Simulation summary

Within GW (G₀W₀@PBEsol), AuHO (space group Aem2) is found to have a calculated band gap of 0.9 eV.

Within DFT (r2SCAN), Bi2TaS3 (space group P-3m1) (at 1 GPa) (remark: doubtful) is found to have a density of states at the Fermi level of 0.595 states/eV per atom.

Within DFT (PBE), Nb2MnRu5C2 (space group P4/mbm) is found to have a volume of 13 Å³/atom.

Within DFT (PBEsol), Sc6NiTe2 (space group P-62m) (uniaxial strain ε = -0.8% along [11-20]) is found to have a mean transverse strain of 0.332 %.

As measured, K2MnF4 (I4/mmm) has an ordered moment of 4.54 μB (K2NiF4 type, single crystal, for Mn, 4.2 K, neutron scattering). K2MnF4 (space group I4/mmm) was studied in rev-vdW-DF2+U, where its largest spin moment on one atom equals 4.637 μB.

Within WC, Ru4CoPtNi2 (space group P4/mmm) is found to have a net moment of 0.3 μB/atom.

Within DFT (PBEsol), CaZn3O4 (space group I-42m) (remark: without LO-TO splitting) is found to have a top optical phonon of 526 cm-1.

Experimentally, Ca4Sb2O (I4/mmm) has a volume of 25.53 Å³/atom (diffraction). Within DFT (r2SCAN), anti-Ruddlesden-Popper Ca4Sb2O (space group I4/mmm) is found to have a volume of 26 Å³/atom.

YIn2GaN4 (space group I4/mmm) (same cell size and shape as YSc2GaN4) was studied in DFT (PBE), where its calculated band gap equals 0.5 eV.

ordered PbZr0.5Ti0.5O3 (space group Pmm2) was studied in DFT (LDA) (remark: doubtful), where its mean electron mass equals 0.95 m_e.

Within PBE+D3(BJ), Hg2Sb2Te5 (space group P-3m1) ((0001)-plane biaxial strain: +2%) is found to have a lattice constant a of 4.406 Å, a lattice constant c of 16.04 Å, a density of 7.896 g/cm³, a mean distance to the nearest neighbour of 3.041 Å, a shortest distance from Hg to its first shell of neighbours of 3.039 Å and a longest distance from Hg to its first shell of neighbours of 3.063 Å.

ordered GaP0.75As0.25 (space group Cm) (under uniaxial strain of +3% in the [010] direction, other dimensions fixed) was studied in DFT (PBE), where its hole mass (harmonic mean over directions) equals 0.168 m_e, its energy relative to the unstrained cell equals 7.914 meV/atom and its uniaxial stress, positive in tension equals 3.984 GPa.

Within DFT (PBE), Er3Mn4As4 (space group Pmmm) is found to have an energy of formation of -0.6 eV/atom.

Within DFT (PBE), CoPdNi (space group P3m1) (-3% biaxial strain in the (11-20) plane) is found to have a density of states within about 0.2 eV of the Fermi level of 1.233 states/eV per atom, a mean Fermi velocity of 2.908 10⁵ m/s, a spin polarisation near the Fermi level of -73.54 %, a largest spin moment on one atom of 1.841 μB, an energy relative to the unstrained cell of 24.80 meV/atom and a mean in-plane stress, positive in tension of -10.36 GPa.

Within DFT (PBEsol), ordered RbCaAs0.5Sb0.5 (space group P4mm) ((001)-plane biaxial strain: +1.5%) is found to have a strain normal to the (001) plane of -1.311 %.

Within MACE-MPA-0 (machine-learned potential), IrCu3Al8 (space group C2) is found to have a lowest optical phonon at the zone centre (negative if imaginary) of 86.40 cm⁻¹.

Within DFT (PBEsol), hcp Pd (+6.75% [1-100]/[0001] shear strain) is found to have a mean distance to the nearest neighbour of 2.702 Å, a shortest distance from Pd to its first shell of neighbours of 2.702 Å and a longest distance from Pd to its first shell of neighbours of 2.885 Å.

MnPt6Ni5 (space group P4/mmm) ((001)-plane biaxial strain: -1%) was studied in PET-OMat-S (machine-learned potential), where its energy relative to the unstrained cell equals 2.828 meV/atom and its mean in-plane stress, positive in tension equals -3.580 GPa.

BiTaSe4 (space group P2/m) was studied in PBE+D3(BJ), where its energy of formation equals -0.5 eV/atom.

Within DFT (LDA), GaBS2 (space group P-6m2) ((0001)-plane biaxial strain: -2.4%) is found to have an energy relative to the unstrained cell of 15.57 meV/atom and a mean in-plane stress, positive in tension of -6.206 GPa.

Na2Sb2TeSe3 (space group Pm) (-1% biaxial strain in the (001) plane) was studied in DFT (PBEsol) (remark: doubtful), where its mean electronic relative permittivity equals 13.44 and its long-wavelength refractive index (mean over directions) equals 3.666.

Within PBE+D3(BJ), B1 RbBr (uniaxial strain ε = -1% along [001]) is found to have a hole mass (harmonic mean over directions) of 1.377 m_e, an energy relative to the unstrained cell of 0.848 meV/atom and a uniaxial stress, positive in tension of -0.387 GPa.

Within DFT (PBE), CaBi2SnO6 (space group R-3) (+1.5% biaxial strain in the (0001) plane) (remark: doubtful) is found to have a mean electron mass of 0.74 m_e.

ordered SnS0.25Se0.5Te0.25 (space group Pmmm) (+6.75% [001]/[010] shear strain) was studied in DFT (LDA), where its calculated band gap equals 0.0 eV.

Experimentally, Ni2MnIn (Fm-3m) has a saturation moment per atom of 1.1 μB. Ni2MnIn (space group Fm-3m) was studied in DFT (PBEsol), where its net moment equals 1.1 μB/atom.

Within DFT (r2SCAN), MgY2O4 (space group I4/mmm) is found to have a lattice constant a of 3.762 Å, a lattice constant c of 11.77 Å, a density of 5.305 g/cm³, a mean distance to the nearest neighbour of 2.030 Å, a shortest distance from O to its first shell of neighbours of 1.881 Å and a longest distance from O to its first shell of neighbours of 2.154 Å.

Within DFT (PBE), rocksalt GaN (space group Fm-3m) (-4.5% (001) biaxial strain, out-of-plane dimension fixed) is found to have an energy relative to the unstrained cell of 69.80 meV/atom and a mean in-plane stress, positive in tension of -28.91 GPa.

Within DFT (PBE), ordered ZnS0.5Se0.5 (space group P-4m2) (+3% (001) biaxial strain, out-of-plane dimension fixed) is found to have an energy relative to the unstrained cell of 14.98 meV/atom and a mean in-plane stress, positive in tension of 3.651 GPa.

Ga2AlAs3 (space group Imm2) ((001)-plane biaxial strain: +4.5%) was studied in DFT (PBEsol), where its volume equals 24 Å³/atom.

Within HSE06@PBE, Al3B5N8 (space group Pmm2) (under 1 GPa pressure) is found to have a calculated band gap of 4.9 eV.

W6RhPt (space group P4/mmm) ((001)-plane biaxial strain: -2%) was studied in MACE-MPA-0 (machine-learned potential), where its volume equals 15 Å³/atom.

Within RPBE, Ca3Zr3Sn2C2 (space group P-4m2) is found to have a density of states within about 0.2 eV of the Fermi level of 0.550 states/eV per atom.